Formula & Symmetry & System & Method & Remark & Top optical phonon [cm-1] & observed \\
\hline
BeHgCdTe3 & Imm2 & - & MACE-MPA-0 (machine-learned potential) & without LO-TO splitting & 450 & - \\
CdSiAs2 & P-4m2 & - & DFT-r2SCAN & without LO-TO splitting & 422 & - \\
Ga9NAs8 & P31m & +1.6% biaxial strain in the (10-10) plane & DFT-PBEsol & doubtful: differences from other cells or methods may come from unequal k-meshes, smearings or other settings; without LO-TO splitting & 450 & - \\
CoGe2 & Cmce & - & PET-OMat-S (machine-learned potential) & without LO-TO splitting & 273 & - \\
KRhSe2 & R3m & +1.5% biaxial strain in the (0001) plane & DFT-PBEsol & without LO-TO splitting & 233 & - \\
Cu7Si & Fm-3m & -1% uniaxial strain along [110] & DFT-PBEsol & without LO-TO splitting & 295 & - \\
ordered Cd0.5Zn0.5SiAs2 & I-4 & +2% biaxial strain in the (100) plane & PBE0 & without LO-TO splitting & 393 & - \\
MgGeP2O8 & C2/m & +2% uniaxial strain along [001] & DFT-PBEsol & without LO-TO splitting & 1216 & - \\
ordered Hf0.5Zr0.25Ti0.25O2 & Cmmm & - & DFT-PBEsol & without LO-TO splitting & 792 & - \\
Ba3Sc2Cu2O5S2 & I4/mmm & - & DFT-PBEsol & without LO-TO splitting & 709 & - \\
ordered HgS0.6Se0.4 & R3m & - & DFT-PBEsol & without LO-TO splitting & 273 & - \\
NbTa4Mo & P3m1 & - & DFT-PBEsol & without LO-TO splitting & 209 & - \\
Y2SiMoO8 & I-4 & - & CHGNet 0.3.0+D3(BJ) (machine-learned potential) & without LO-TO splitting & 840 & - \\
Yb6NbO12 & R-3 & on the lattice of Y6NbO12 & DFT-PBEsol & without LO-TO splitting & 699 & - \\
In2Te3 & I4_1md & - & DFT (LDA) & without LO-TO splitting & 207 & - \\
Ba3P2O2Se6 & P-3m1 & - & MACE-MPA-0+D3(BJ) (machine-learned potential) & without LO-TO splitting & 1012 & - \\
BiAsO4 & I4_1/a & -1.5% biaxial strain in the (110) plane & DFT-r2SCAN & without LO-TO splitting & 818 & - \\
LiAcPb2Se4 & I4/mmm & - & DFT-PBEsol & without LO-TO splitting & 160 & - \\
Ti2HfSn & Cmcm & - & DFT-PBEsol & without LO-TO splitting & 270 & - \\
ordered Cd0.5Hg0.25Zn0.25S & R3m & +3% uniaxial strain along [1-100], other dimensions held & DFT-PBEsol & without LO-TO splitting & 309 & - \\
ordered Cs0.5Rb0.5HBr2 & I422 & - & WC & without LO-TO splitting & 1133 & - \\
CaWO4 & I41/a & +3% uniaxial strain along [001] & DFT-HSE06 & without LO-TO splitting & 947 & unstrained CaWO4 (I41/a): highest zone-centre phonon 911 cm⁻¹ (room-temperature Raman scattering) \\
Ba2FeAgO6 & Fm-3m & - & DFT-PBEsol & not the ground state; without LO-TO splitting & 582 & - \\
NaTlO2 & R3m & - & SOGGA & without LO-TO splitting & 427 & - \\
VNIBr3 & P-1 & on the lattice of VNICl3 & rVV10 & without LO-TO splitting & 1015 & - \\
W3VCN & Imm2 & -3% biaxial strain in the (010) plane & PET-MAD-S 1.6 (machine-learned potential) & without LO-TO splitting & 818 & - \\
TiRhCuGa & F-43m & +2.4% biaxial strain in the (111) plane & PET-OMat-S (machine-learned potential) & without LO-TO splitting & 224 & - \\
Al5PAs4 & I-4 & - & DFT-PBEsol & without LO-TO splitting & 406 & - \\
CaLaAgSe3 & P21/m & - & PET-OMat-S (machine-learned potential) & without LO-TO splitting & 203 & - \\
Al2SSe2 & Cc & -1% biaxial strain in the (010) plane & DFT-PBEsol & without LO-TO splitting & 484 & - \\
Fr2CuAgO4 & Amm2 & - & DFT-r2SCAN & without LO-TO splitting & 635 & - \\
Pb3ZnSe2Te2 & R-3m & - & GFN1-xTB (tight binding) & without LO-TO splitting & 171 & - \\